Calculated properties

Ga2TeSe (R3m), sheet, 1 layer | r²SCAN+D3(BJ) (remark: doubtful) | electron affinity χ 3.7 eV
MgYRu (Cmcm), (010) face, 4.5 Å slab | PET-OMAD-S (machine-learned potential) | specific surface energy 1.2 J/m^2
ordered Ba0.5Sr0.5 (Pm-3m) | PET-OMAD-S (machine-learned potential) | arithmetic mean of the Voigt and Reuss shear moduli 5.44 GPa | Young's modulus E in the Hill approximation 13.79 GPa | alloy formation energy referenced to the Im-3m phases of strontium and barium 1.354 meV/atom | ν_VRH 0.269
SrTiO3 (P4/mbm) | PBEsol | ΔE_f -3.3 eV/atom; vs experimental value: SrTiO3 (Pm-3m): formation enthalpy -1672.4 kJ/mol, or -3.4666 eV/atom (298 K)
HfZrTi2O8 (Pm) | PET-OMAD-S (machine-learned potential) | alloy formation enthalpy from the Pmc21 parent compounds ZrTiO4 and HfTiO4 0.025 meV/atom
BaTaO3 (R-3m) | PBEsol | average volume per atom 14 Å³/atom
Nb4TiN5 (I4/mmm), (110) surface, 6.6 Å film | PBE | theoretical electronic band gap 0.0 eV
In4AlP3Sb2 (Cm), neutral missing P atom (site 2 of 3), relative to the pure elements, supercell of 30 atoms | PBE (remark: doubtful: it includes the strain energy of another functional's geometry) | defect formation energy 2.0 eV
HfGe3Si4O16 (P1) | PBE (remark: doubtful) | m_h* (harmonic average over directions) 5.631 m_0
Hf2S (P63/mmc), (10-10) face, 8.8 Å slab | PBE | N(E) within ~0.2 eV of E_F 0.902 states/eV per atom
ordered In0.5Al0.5N (R3m), (11-20) face, 5.0 Å slab | HSE06@PBE | electron affinity χ 4.2 eV
Na4HgP2 (R-3m), As-on-P substitution, on 1 of 8 sublattice sites | LAK (remark: doubtful: it includes the strain energy of another functional's geometry) | ΔE_sub -0.1 eV
NbW2MoSe8 (P-6m2), neutral Mo antisite on the W site, relative to the pure elements, supercell of 36 atoms | r2SCAN (remark: doubtful: it includes the strain energy of another functional's geometry) | defect formation energy -0.5 eV
MoCr2Ge6 (C222), (001) face, 20.0 Å slab | PBEsol (remark: doubtful) | WF 4.5 eV
ordered Si0.5Ge0.5 (Iba2) | LDA | average volume per atom 19 Å³/atom
ZnSnSb2, (001)-oriented film, ca. 14 Å thick, outermost antimony exchanged for arsenic | PBEsol | WF 5.0 eV
CdZnSn2O6 (R3), neutral missing Cd atom, relative to the pure elements, supercell of 40 atoms | PBE (remark: doubtful: it includes the strain energy of another functional's geometry) | defect formation energy 5.6 eV
CdHg2ZnS4 (Amm2), neutral Cu interstitial, 32-atom cell, from the pure elements | PBEsol | defect formation energy 1.4 eV
ZrRuP (Pnma) | PBE | N(E) within ~0.4 eV of E_F 0.546 states/eV per atom
AsSbI6 (R3) | PBE+D3(BJ) | average volume per atom 38 Å³/atom
rutile TiO2 | RPBE (remark: doubtful: it includes the strain energy of another functional's geometry) | ΔE_f -2.8 eV/atom; vs experimental value: formation enthalpy -912 kJ/mol (rutile, 298 K)
HfMoCN (P3), Ru-on-Mo substitution (6-fold site), on 1 of 9 sublattice sites | PET-MAD-S 1.6 (machine-learned potential) | ΔE_sub 2.2 eV
BeHgZn2Te4 (Pm) | PBEsol | lattice constant a 7.047 Å | length of lattice vector b 4.267 Å | c 7.423 Å
ordered Ge0.5Si2.5N4 (Pm), Al-on-Si substitution (site 4 of 5), on 1 of 10 sublattice sites | LDA (remark: doubtful: it includes the strain energy of another functional's geometry) | ΔE_sub 1.5 eV
AlBN2 (Pmc21), (010) face, 5.0 Å slab | HSE06@PBE | E_vac − E_VBM 6.1 eV
Ga4Sb3P (P-43m) | SCAN | N(E) within ~0.4 eV of E_F 0.027 states/eV per atom
MgZn5S4Te2 (P3m1) | HSE06@PBE | theoretical largest gap near E_F 1.004 eV | theoretical E_gap (HOMO-LUMO) 1.004 eV
InGaP2 (P3m1), (11-20) surface, 6.1 Å film | HSE06@PBE | electron affinity χ 4.2 eV
Cd3MnTe4 (Pmm2), Sb substituting for Te (next to 3 Cd and 1 Mn), 1 in 16 | LDA (remark: doubtful: it includes the strain energy of another functional's geometry) | ΔE_sub 1.4 eV
WMoSe4 (P-6m2), neutral W-on-Mo antisite, 24-atom cell, from the pure elements | MACE-MPA-0+D3(BJ) (machine-learned potential) | defect formation energy 0.2 eV
ordered Mg0.5Zn0.5O (Cm), (010) face, 8.2 Å slab | SevenNet-0 (machine-learned potential) | specific surface energy 1.1 J/m^2
α-GeSe | rev-vdW-DF2 | average volume per atom 24 Å³/atom; vs experimental value: volume 22.57 Å³/atom (diffraction)